First-principles data

Crystal & Space group & Case & expt. & Theory & Average volume per atom [Å³/atom] \\
\hline
ilmenite sodium antimonate & R-3 & (0001) in-plane biaxial strain of -0.5% & unstrained NaSbO3 (R-3): volume 12.92 Å³/atom (diffraction) & DFT-PBEsol & 13 \\
AlTiBi2O6 & Amm2 & -1% uniaxial deformation along [010] & - & SevenNet-0 (machine-learned potential) & 12 \\
dhcp lanthanum & - & P63/mmc symmetry prior to optimization & volume 37.42 Å³/atom (diffraction) & DFT-r2SCAN & 37 \\
Al2NiCo & Cmcm & (001) in-plane biaxial strain of +1% & - & EAM (force field) & 13 \\
ordered Sc0.5Ga0.5N & P3m1 & - & - & DFT-PBE & 13 \\
PtLiF6 & R-3 & -1% uniaxial deformation along [0001] & - & DFT-PBE & 13 \\
CuBiTeO & P4/nmm & - & - & DFT (LDA) & 19 \\
TaBiPb2O6 & R-3 & - & - & DFT-r2SCAN & 15 \\
hafnium disilicide & Fm-3m & - & HfSi2 (Cmcm): volume 16.23 Å³/atom (diffraction) & PET-MAD-S 1.6 (machine-learned potential) & 20 \\
ZrSiO4 & P4/nbm & - & ZrSiO4 (I41/amd): volume 10.88 Å³/atom (diffraction) & DFT-PBEsol & 10 \\
thallium arsenic selenide & R3m & - & volume 28.50 Å³/atom (diffraction) & revPBE & 34 \\
V2STe2 & P-6m2 & ↑↓↑↓ spin stacking of (0001) planes & - & DFT-PBEsol & 21 \\